## beta-Co
RPBE results
average DOS within approximately ±0.2 eV of the Fermi level: 1.144 states/eV per atom
Fermi velocity averaged over the Fermi surface: 3.778 10⁵ m/s
near-EF spin polarization: -74.44 %
largest on-site spin moment: 1.630 Bohr magnetons
experiment: Co (cubic close-packed (fcc), nanocrystalline, Fm-3m): ordered moment 1.8 μB (film, 21.6 nm, for Co, 300 K, SQUID magnetometry)

## (001) NbHf₂N₃ surface [Immm, #71], 9.5 Å film
PBEsol results
average DOS within approximately ±0.2 eV of the Fermi level: 0.507 states/eV per atom

## (100) AlFe₂B₂ surface [Cmmm, #65], 4.3 Å film
r2SCAN results
average DOS within approximately ±0.2 eV of the Fermi level: 0.493 states/eV per atom
near-EF spin polarization: -27.99 %
largest on-site spin moment: 2.095 Bohr magnetons

## (112̄0) ordered Zr₀.₅Ti₀.₅N surface [R3̄m, #166], 9.3 Å film
PBE results
remark: doubtful
average DOS within approximately ±0.2 eV of the Fermi level: 0.343 states/eV per atom

## (100) HfCo₂Si₂ surface [I4/mmm, #139], 7.5 Å film
PBE results
average DOS within approximately ±0.2 eV of the Fermi level: 0.994 states/eV per atom

## PbSn [Pmma], (110) surface, 11.8 Å film
WC results
average DOS within approximately ±0.2 eV of the Fermi level: 0.571 states/eV per atom

## MnAl12 [Im-3], (001) surface, 7.4 Å film
PBEsol results
average DOS within approximately ±0.2 eV of the Fermi level: 0.416 states/eV per atom

## (100) Fe₂LaAsN surface [Cmcm, #63], 3.8 Å film
PBEsol results
remark: doubtful
average DOS within approximately ±0.2 eV of the Fermi level: 0.769 states/eV per atom

## (111) In₃Lu surface [Pm3̄m, #221], 5.2 Å film
LDA results
remark: doubtful
average DOS within approximately ±0.2 eV of the Fermi level: 0.809 states/eV per atom

## (101̄0) AlTa surface [R3̄m, #166], 4.2 Å film
PBE results
average DOS within approximately ±0.2 eV of the Fermi level: 0.763 states/eV per atom

## (100) Cu₅Ni₂ surface [C2/m, #12], 8.2 Å film
LDA results
average DOS within approximately ±0.2 eV of the Fermi level: 0.691 states/eV per atom

## (112̄0) δ-WN surface, 10.0 Å film
r2SCAN+rVV10 results
average DOS within approximately ±0.2 eV of the Fermi level: 0.392 states/eV per atom

## NbSe2 [P63/mmc], sheet, 2 layers
r2SCAN results
average DOS within approximately ±0.2 eV of the Fermi level: 0.871 states/eV per atom

## MnPSe₃ [R3̄, #148], nanosheet, 1 layer
rev-vdW-DF2 results
remark: not the ground state
average DOS within approximately ±0.2 eV of the Fermi level: 0.412 states/eV per atom
near-EF spin polarization: 48.90 %
largest on-site spin moment: 4.032 Bohr magnetons

## CuZrSi₂ [P4/nmm, #129]
RPBE results
average DOS within approximately ±0.2 eV of the Fermi level: 0.402 states/eV per atom

## Co3Ni [P4/mmm], (110) surface, 6.9 Å film
vdW-DF-cx results
average DOS within approximately ±0.2 eV of the Fermi level: 1.260 states/eV per atom
near-EF spin polarization: -73.68 %
largest on-site spin moment: 1.832 Bohr magnetons

## (100) D022 Al₃V surface, 3.8 Å film
vdW-DF results
average DOS within approximately ±0.2 eV of the Fermi level: 0.765 states/eV per atom
near-EF spin polarization: -0.84 %
largest on-site spin moment: 1.573 Bohr magnetons

## (001) rock-salt HfC surface [Fm3̄m, #225], 7.0 Å film
LDA results
average DOS within approximately ±0.2 eV of the Fermi level: 0.174 states/eV per atom

## 1T-TaS₂, nanosheet, 4 layers
rev-vdW-DF2 results
average DOS within approximately ±0.2 eV of the Fermi level: 0.490 states/eV per atom

## Sn₈PtPd [C222, #21]
PBEsol results
average DOS within approximately ±0.2 eV of the Fermi level: 0.347 states/eV per atom

## HfTe₂ [P3̄m1, #164]
RPBE results
average DOS within approximately ±0.2 eV of the Fermi level: 0.287 states/eV per atom
Fermi velocity averaged over the Fermi surface: 5.050 10⁵ m/s

## NbWMo [Fmm2], (010) surface, 6.8 Å film
PBE results
average DOS within approximately ±0.2 eV of the Fermi level: 1.144 states/eV per atom

## (010) Sn₂CuAu surface [Imm2, #44], 15.7 Å film
PBE results
average DOS within approximately ±0.2 eV of the Fermi level: 0.425 states/eV per atom

## HfZrZn [I4mm], (110) surface, 9.1 Å film
PBE results
average DOS within approximately ±0.2 eV of the Fermi level: 1.044 states/eV per atom